Simulation summary

Q: What does r2SCAN give for Gd4MgRu in F-43m?
A: The E_f is -0.2 eV per atom.

Q: What does PBEsol give for LuScVMoC4 in P-6m2, no. 187?
A: The calculated density is 7.82 g/cm3, the energy relative to competing phases is 29 meV atom⁻¹ and the electronic density of states at the Fermi level N(EF) is 0.42 per eV per atom.

Task: estimate the r2SCAN result for CsSnBi in P-4m2, no. 115.
Answer: atomic volume 44 Å3/atom

Task: estimate the r2SCAN result for RaGeO3 in P63/mmc, no. 194.
Answer: calculated density 7.74 g/cm3, energy relative to competing phases 94 meV atom⁻¹ and energy of cohesion 5.12 eV per atom

Q: What does r²SCAN+rVV10 give for the (0001) surface of CsRhTe2 in P63/mmc?
A: The surface energy σ is 0.4 J/m^2.

Q: What does r²SCAN+U give for Mg2FeGaAl2O8 in P2221, no. 17?
A: The E_f is -2.8 eV per atom.

Task: estimate the r2SCAN result for the (100) Sr2Pt surface in I4/mcm, no. 140.
Answer: E_vac − EF 2.5 eV

Q: What does r2SCAN give for PtGe4 in Ccce?
A: The majority-minus-minority spin polarisation of the current is 0.00 %, the minimum plasma frequency over all directions is 2.45 eV, the largest principal plasma frequency is 3.08 eV, the resistivity–MFP product is 40.0 10⁻¹⁶ Ω m², the ρλ figure of merit along the optimum axis is 32.4 10⁻¹⁶ Ω m² and the worst-axis ρλ product is 47.1 10⁻¹⁶ Ω m².

Task: estimate the evGW0 result for Sc2SeS2 in Immm.
Answer: computed band gap 2.8 eV

Q: What does phonons alone in PBEsol, at 300 K give for Ni2ZnGe in Fm-3m?
A: The electron mean free path λ (300 K) is 5.4 nm.

Task: estimate the Boltzmann equation in r²SCAN+D4 result for W2SeS3 in P-6m2, no. 187.
Answer: r2SCAN BTE coherent share of κ_lat at 300 K 0.00 %, average κL at 300 K (BTE, r2SCAN) 100.61 W/(m K), mode-averaged phonon linewidth normalized by frequency at 300 K in r2SCAN with van der Waals corrections 0.2 %, smallest principal value of the lattice thermal conductivity tensor at 300 K from the Boltzmann transport equation with r²SCAN 1.13 W/(m K) and κ_lat anisotropy (most conductive over least conductive direction) at T = 300 K in r2SCAN with a dispersion correction 133.6

Task: estimate the r2SCAN result for AlSn6O8 in F-43m (remark: the magnetic order is undecided).
Answer: magnetization M 0.1 μB per atom

Task: estimate the r2SCAN result for PtZn4 in Cm.
Answer: majority-minus-minority spin polarisation of the current 0.00 %, minimum plasma frequency over all directions 3.98 eV, largest principal plasma frequency 4.65 eV, resistivity–MFP product 17.8 10⁻¹⁶ Ω m², ρλ figure of merit along the optimum axis 15.8 10⁻¹⁶ Ω m² and worst-axis ρλ product 20.2 10⁻¹⁶ Ω m²

Q: What does r²SCAN+rVV10 give for the (0001) BiInTe2 surface in R-3m, no. 166?
A: The ionization energy is 4.3 eV.

Task: estimate the r2SCAN result for MgCo2P2 in I4/mmm, no. 139.
Answer: atomic volume 13 Å3/atom

Q: What does Meep, on r²SCAN+rVV10 give for HgGeSe in P21/m, no. 11?
A: The dense L/S contrast of the mask is 93.1 % and the mask ΔBF between two pitches is 14.4 nm.

Task: estimate the r²SCAN+rVV10 result for PbSiAsO6 in P312, no. 149.
Answer: magnetization M 0.0 μB per atom

Task: estimate the r2SCAN result for Li2Y2MgHfZr2N7 in R3m, no. 160.
Answer: magnetization M 0.0 μB per atom

Q: What does Meep, on r²SCAN+U with the gap of HSE06 give for CaV2O6 (calcium metavanadate) in Pbcn, no. 60?
A: The wire-grid polarizer extinction ratio at 248 nm is 44.2 dB and the wire-grid polarizer transmittance at 248 nm is 40 %.

Q: What does r2SCAN give for Bi2FeAlO6 in P21?
A: The largest site-resolved magnetic moment is 3.69 μB, the saturation magnetization is 0.00 T and the energy change from FM to the most stable non-FM ordering is -29 meV per magnetic atom.

Q: What does G0W0 from r²SCAN give for HfZrC2 in R-3m, no. 166?
A: The G0W0 electron lifetime at 2 eV is 18.8 fs, the hot-electron inelastic mean free path at 2 eV calculated with G0W0 is 18.0 nm, the hot-electron inelastic mean free path at 5 eV calculated with G0W0 is 3.1 nm, the inelastic lifetime τ of 2 eV holes in the G0W0 approximation is 14.0 fs and the hole λ_inel (2 eV, G₀W₀) is 6.1 nm.

Q: What does r2SCAN give for Gd5Sc3O12 in I212121, no. 24?
A: The atomic volume is 14 Å3/atom.

Task: estimate the r2SCAN result for YSi3 in I4/mmm, no. 139.
Answer: incompressibility 93 GPa

Task: estimate the r2SCAN result for HgIn2Se4 in I-42m.
Answer: computed min. direct gap 0.95 eV
In the lab, HgIn2Se4 (I-4) shows a band gap of 1.45 eV.

Task: estimate the r²SCAN+rVV10 result for W4B4Se11S in P-3m1, no. 164.
Answer: E_f -0.5 eV per atom

Q: What does r2SCAN give for the (11-20) TiSnO3 surface in R3m, no. 160?
A: The surface energy σ is 0.6 J/m^2.

Task: estimate the HSE06+D3 result for OsB2 (osmium diboride) in P63/mmc, no. 194.
Answer: E_f -0.3 eV per atom

Q: What does HSE06 give for KMo2O4 in P1, no. 1?
A: The atomic volume is 13 Å3/atom.

Task: estimate the r2SCAN result for cuprite (red copper oxide).
Answer: atomic volume 13 Å3/atom
In the lab, it shows a volume of 12.97 Å³/atom (diffraction).

Task: estimate the r²SCAN+rVV10 result for VTcN4H4 in Pbcm.
Answer: incompressibility 85 GPa

Q: What does TASK give for HfSe2S in P21/m, no. 11?
A: The computed TASK lowest direct band gap minus fundamental band gap is 0.22 eV.

Q: What does r2SCAN give for Ag2PbTe2 in P-3m1, no. 164?
A: The calculated density is 7.84 g/cm3, the energy relative to competing phases is 19 meV atom⁻¹ and the energy of cohesion is 2.86 eV per atom.